{"compound": "Bi₂CaO₆", "space_group": "P3̄1m, No. 162", "method": "DFT (r2SCAN)", "cell parameter a [Å]": 5.533, "unit-cell edge length c [Å]": 5.001}
{"compound": "WC-type VN", "method": "DFT (r2SCAN)", "cell parameter a [Å]": 2.727, "unit-cell edge length c [Å]": 2.634, "mass per unit volume [g/cm³]": 6.356, "average nearest-neighbor distance ⟨dNN⟩ [Å]": 2.053, "average bond length from V to its 6 closest atoms [Å]": 2.053, "measured": "VN (B1 rock-salt, Fm-3m): density = 6.102 g/cm³ (calculated from X-ray lattice constant)"}
{"compound": "HfNb2Si2C5", "space_group": "Cm", "system": "Y substituting for Nb (site 1 of 2), 1 in 6", "method": "DFT (r2SCAN)", "cell parameter a [Å]": 5.750, "b-axis lattice constant [Å]": 3.319, "unit-cell edge length c [Å]": 14.10, "⟨dNN⟩ (dopant site, 4-fold coordination) [Å]": 2.308, "lattice volume change on a per-atom basis [%]": 2.356}
{"compound": "LiBaBi", "space_group": "P63/mmc", "method": "DFT-PBEsol", "cell parameter a [Å]": 4.974, "unit-cell edge length c [Å]": 9.011, "measured": "a = 4.992 Å (single crystal, 200 K, single-crystal X-ray diffraction)"}
{"compound": "Al₈Ge", "space_group": "I4/mmm, No. 139", "method": "DFT (r2SCAN)", "cell parameter a [Å]": 8.584, "unit-cell edge length c [Å]": 3.923}
{"compound": "CuLaO₃", "space_group": "Imma, No. 74", "system": "Zn substitutional on Cu, site fraction 1/8", "method": "DFT (r2SCAN)", "cell parameter a [Å]": 5.427, "b-axis lattice constant [Å]": 7.687, "unit-cell edge length c [Å]": 5.523, "⟨dNN⟩ (dopant site, 6-fold coordination) [Å]": 2.012, "lattice volume change on a per-atom basis [%]": 0.590}
{"compound": "Nb₃Ti₃GeSi₂", "space_group": "P6̄2m, No. 189", "method": "DFT (r2SCAN)", "cell parameter a [Å]": 6.850, "unit-cell edge length c [Å]": 3.557, "mass per unit volume [g/cm³]": 6.332, "average nearest-neighbor distance ⟨dNN⟩ [Å]": 2.594, "closest atom–atom distance [Å]": 2.507}
{"compound": "Si₄GeSn₃", "space_group": "Cmm2, No. 35", "method": "DFT (r2SCAN)", "cell parameter a [Å]": 8.247, "b-axis lattice constant [Å]": 8.349, "unit-cell edge length c [Å]": 5.932}
{"compound": "Cu₄Ag₅", "space_group": "Fmm2, No. 42", "method": "DFT (r2SCAN)", "cell parameter a [Å]": 3.916, "b-axis lattice constant [Å]": 11.85, "unit-cell edge length c [Å]": 11.45, "mass per unit volume [g/cm³]": 9.921, "average nearest-neighbor distance ⟨dNN⟩ [Å]": 2.623, "closest atom–atom distance [Å]": 2.571}
{"compound": "FeLaBa₂O₆", "space_group": "Fm3̄m, No. 225", "system": "Zr substitutional on La, site fraction 1/4", "method": "DFT (r2SCAN)", "cell parameter a [Å]": 8.337, "⟨dNN⟩ (dopant site, 6-fold coordination) [Å]": 2.108}
{"compound": "B₂CS", "space_group": "I4̄2d, No. 122", "method": "hybrid DFT (HSE06)", "cell parameter a [Å]": 4.127, "unit-cell edge length c [Å]": 8.170, "mass per unit volume [g/cm³]": 3.136, "average nearest-neighbor distance ⟨dNN⟩ [Å]": 1.719, "average bond length from S to its 4 closest atoms [Å]": 1.944}
{"compound": "Hg₃S₂Se", "space_group": "Cm, No. 8", "system": "Ga substitutional on Hg (next to 3 S and 1 Se), site fraction 1/18", "method": "DFT (r2SCAN)", "cell parameter a [Å]": 7.368, "b-axis lattice constant [Å]": 12.78, "unit-cell edge length c [Å]": 6.888, "⟨dNN⟩ (dopant site, 4-fold coordination) [Å]": 2.357, "lattice volume change on a per-atom basis [%]": -0.601}
{"compound": "TaPt₃TeSe₇", "system": "two-dimensional structure", "method": "DFT (r2SCAN)", "cell parameter a [Å]": 3.694, "b-axis lattice constant [Å]": 12.56, "vertical height h between the lowest and highest atoms [Å]": 3.460}
{"compound": "chalcostibite CuSbS₂", "system": "vanadium substitutional on Sb, site fraction 1/8", "method": "DFT (r2SCAN)", "cell parameter a [Å]": 6.102, "b-axis lattice constant [Å]": 3.773, "unit-cell edge length c [Å]": 14.19, "⟨dNN⟩ (dopant site, 3-fold coordination) [Å]": 2.398, "lattice volume change on a per-atom basis [%]": -2.754}
{"compound": "In3AlAs3Sb", "space_group": "Pmm2", "method": "DFT (r2SCAN)", "cell parameter a [Å]": 4.333, "b-axis lattice constant [Å]": 8.616, "unit-cell edge length c [Å]": 6.127}
{"compound": "Ag₂RbCl₃", "system": "film with its surfaces parallel to the (010) planes, roughly 8 angstroms thick, using the ordered phase's crystallographic axes", "method": "DFT-PBEsol", "cell parameter a [Å]": 4.227, "b-axis lattice constant [Å]": 13.40, "average nearest-neighbor distance ⟨dNN⟩ [Å]": 2.666, "vertical height h between the lowest and highest atoms [Å]": 5.768}
{"compound": "D03 GaFe₃", "system": "Al substitutional on Fe (next to 8 Fe), site fraction 1/24", "method": "DFT-PBEsol", "cell parameter a [Å]": 5.672, "⟨dNN⟩ (dopant site, 8-fold coordination) [Å]": 2.462, "lattice volume change on a per-atom basis [%]": 0.235}
{"compound": "Si₃Ge₂Sn", "space_group": "Cm, No. 8", "system": "Mg substitutional on Sn (next to 4 Ge), site fraction 1/6", "method": "DFT (r2SCAN)", "cell parameter a [Å]": 17.89, "b-axis lattice constant [Å]": 3.909, "unit-cell edge length c [Å]": 8.088, "⟨dNN⟩ (dopant site, 4-fold coordination) [Å]": 2.552, "lattice volume change on a per-atom basis [%]": -0.589}
{"compound": "Zn₄Cd₃O₇", "space_group": "Cm, No. 8", "system": "Cu substitutional on Zn (site 3 of 4), site fraction 1/12", "method": "DFT (r2SCAN)", "cell parameter a [Å]": 5.789, "b-axis lattice constant [Å]": 3.342, "unit-cell edge length c [Å]": 19.70, "⟨dNN⟩ (dopant site, 4-fold coordination) [Å]": 2.000, "lattice volume change on a per-atom basis [%]": -0.086}
{"compound": "CuK₄CsO₂Se", "space_group": "P4/mmm, No. 123", "system": "Cd substitutional on Cu, site fraction 1/4", "method": "DFT (r2SCAN)", "cell parameter a [Å]": 5.315, "unit-cell edge length c [Å]": 9.479, "⟨dNN⟩ (dopant site, 2-fold coordination) [Å]": 2.003, "lattice volume change on a per-atom basis [%]": 2.253}
{"compound": "L21 AlCu₂Ti", "system": "vanadium substitutional on Ti, 25% V doping", "method": "DFT (r2SCAN)", "cell parameter a [Å]": 5.972, "⟨dNN⟩ (dopant site, 8-fold coordination) [Å]": 2.605, "lattice volume change on a per-atom basis [%]": -0.445}
{"compound": "M-type TaGdO₄", "system": "La substitutional on Gd, site fraction 1/4", "method": "DFT-PBEsol", "cell parameter a [Å]": 7.046, "b-axis lattice constant [Å]": 11.10, "unit-cell edge length c [Å]": 5.081, "⟨dNN⟩ (dopant site, 8-fold coordination) [Å]": 2.454, "lattice volume change on a per-atom basis [%]": 2.233}
{"compound": "Ni₃CoFe₆", "space_group": "P4mm, No. 99", "method": "DFT (r2SCAN)", "cell parameter a [Å]": 2.501, "unit-cell edge length c [Å]": 18.18}
{"compound": "ZrRu₂PbO₆", "space_group": "R3, No. 146", "system": "Ga substitutional on Pb, site fraction 1/4", "method": "DFT (r2SCAN)", "cell parameter a [Å]": 5.434, "unit-cell edge length c [Å]": 13.98, "⟨dNN⟩ (dopant site, 3-fold coordination) [Å]": 1.960, "lattice volume change on a per-atom basis [%]": -2.485}
{"compound": "MnS₂", "space_group": "R3̄m, No. 166", "method": "rev-vdW-DF2", "cell parameter a [Å]": 3.301, "unit-cell edge length c [Å]": 33.01, "mass per unit volume [g/cm³]": 3.807, "average nearest-neighbor distance ⟨dNN⟩ [Å]": 2.320, "mean layer spacing [Å]": 5.502, "measured": "MnS2 (hauerite, Pa-3): density = 3.4816 g/cm³ (X-ray)"}
{"compound": "SnGeSe3", "space_group": "P-31m", "method": "r2SCAN+rVV10", "cell parameter a [Å]": 6.675, "mass per unit volume [g/cm³]": 5.469, "average nearest-neighbor distance ⟨dNN⟩ [Å]": 2.468, "mean layer spacing [Å]": 6.740}
{"compound": "HfSi2", "space_group": "C2/c", "system": "Be substituting for Si (next to 4 Hf and 4 Si), 1 in 20", "method": "DFT (r2SCAN)", "cell parameter a [Å]": 3.652, "b-axis lattice constant [Å]": 14.53, "unit-cell edge length c [Å]": 3.629, "⟨dNN⟩ (dopant site, 8-fold coordination) [Å]": 2.647, "lattice volume change on a per-atom basis [%]": -0.783}
{"compound": "ScGeBiTe4", "space_group": "R3m", "method": "r2SCAN+rVV10", "cell parameter a [Å]": 4.240, "unit-cell edge length c [Å]": 41.34, "mass per unit volume [g/cm³]": 6.478, "average nearest-neighbor distance ⟨dNN⟩ [Å]": 2.951, "mean layer spacing [Å]": 13.78}
{"compound": "IrMoTaTi", "system": "film with its surfaces parallel to the (110) planes, thickness ≈ 9 Å", "method": "DFT-PBEsol", "cell parameter a [Å]": 4.432, "b-axis lattice constant [Å]": 6.268, "average nearest-neighbor distance ⟨dNN⟩ [Å]": 2.637, "vertical height h between the lowest and highest atoms [Å]": 6.605}
{"compound": "AuAsTe", "space_group": "Pnma, No. 62", "method": "DFT (r2SCAN)", "cell parameter a [Å]": 12.91, "b-axis lattice constant [Å]": 4.516, "unit-cell edge length c [Å]": 5.777}
{"compound": "TaRuPd2", "space_group": "P4/mmm", "system": "Nb substituting for Ta, 1 in 8", "method": "DFT (r2SCAN)", "cell parameter a [Å]": 3.828, "unit-cell edge length c [Å]": 4.067, "⟨dNN⟩ (dopant site, 12-fold coordination) [Å]": 2.768, "lattice volume change on a per-atom basis [%]": 0.038}
{"compound": "wolframite-type MoMgO₄", "system": "Re substitutional on Mg, site fraction 1/4", "method": "DFT (r2SCAN)", "cell parameter a [Å]": 4.656, "b-axis lattice constant [Å]": 5.658, "unit-cell edge length c [Å]": 4.991, "⟨dNN⟩ (dopant site, 6-fold coordination) [Å]": 2.009, "lattice volume change on a per-atom basis [%]": 0.899}